When (SF3)(BF4) (space group Cc) is calculated with HSE06+D3, the volume is 15.0 Å³/atom. As measured, (SF3)(BF4) (Pnma) has a volume of 13.77 Å³/atom (diffraction).